Calculated properties

HSE run on Sr2NiPtO6 [P-3m1], using the Ba2NiPtO6 cell parameters finished: calculated band gap = 2.54 eV
LAK run on Tl3SeO4F [I4/mcm] finished: calculated band gap = 3.46 eV
r²SCAN run on LaNiAs2 [P4/nmm], +1% (001) biaxial strain finished: calculated band gap = 0.00 eV
HSE06+D3(BJ) run on ZnSn2O3 [P4mm] finished: calculated band gap = 1.78 eV
DD-RSH-CAM run on AgCd2GaS4 [Pmn21], -1.5% biaxial strain in the (001) plane finished: calculated band gap = 2.61 eV; vs experiment: unstrained AgCd2GaS4 (Pmn21): band gap 2.28 eV (single crystal, 297 K, optical absorption edge)
r²SCAN run on Mn3Co2PtNi2 [Fmm2], -1.2% (001) biaxial strain (remark: doubtful: it relaxed to a cell whose proportions differ from the given one's by over 8%) finished: calculated band gap = 0.00 eV
rVV10 run on C14H8Se2 [Pbca] finished: calculated band gap = 2.39 eV
HSE run on HfPdMnGa [F-43m] finished: calculated band gap = 0.00 eV
LAK run on Co2In [P63/mmc] finished: calculated band gap = 0.00 eV
HSE run on Cd6TiO8 [Fm-3m], at 6 GPa finished: calculated band gap = 1.77 eV
GGA-PBEsol run on PuIr2Si2 [P4/nmm], under uniaxial strain of +1.5% in the [110] direction (remark: not the ground state) finished: calculated band gap = 0.00 eV
r²SCAN run on BeCdZnSe3 [Imm2] finished: calculated band gap = 1.93 eV
rev-vdW-DF2 run on Zr2V2PtSe10 [P3m1] finished: calculated band gap = 0.00 eV
HSE run on ordered Os2Si1.5Ge1.5 [C222] finished: calculated band gap = 1.38 eV
HSE06+D3 run on CO2 [P4_2/mnm], at a pressure of 4 GPa finished: calculated band gap = 8.51 eV
HSE run on CdZrF6 [P-31c], -1% biaxial strain in the (0001) plane finished: calculated band gap = 8.09 eV
HSE run on CdZn4Se5 [I4/mmm], on the lattice of PbZn4Se5 finished: calculated band gap = 0.00 eV; vs experiment: Cd0.2Zn0.8Se (alloy, zincblende, F-43m): band gap 2.37 eV (film, 300 K, spectroscopic ellipsometry)
GGA-PBEsol run on Bi2OS2 [P2_1/c] finished: calculated band gap = 1.35 eV; vs experiment: Bi2OS2 (P4/nmm): optical gap 0.99 eV (from a Tauc plot that assumes a direct transition, at an unstated temperature, by diffuse reflectance, on a powder)
HSE06+D3 run on CH4N2Se [Pmc2_1], +1.8% [100]/[001] shear strain finished: calculated band gap = 4.03 eV
r2SCANh run on ordered AlP0.2Sb0.8 [I-4], at a pressure of 3 GPa finished: calculated band gap = 1.84 eV
SG4 run on Pt3O4 [Pm-3n], -1.5% axial strain along [001] at fixed cross-section finished: calculated band gap = 0.00 eV
MS-B86bl run on ScTe2 [Immm] finished: calculated band gap = 0.00 eV
GGA-PBEsol run on AuCdAlTe3 [Cm] finished: calculated band gap = 0.00 eV
rev-vdW-DF2 run on GaAs5Se6Te3 [P3m1], +1.5% (0001) biaxial strain (remark: doubtful: the gap is so narrow that the bands may be crossed or inverted) finished: calculated band gap = 0.04 eV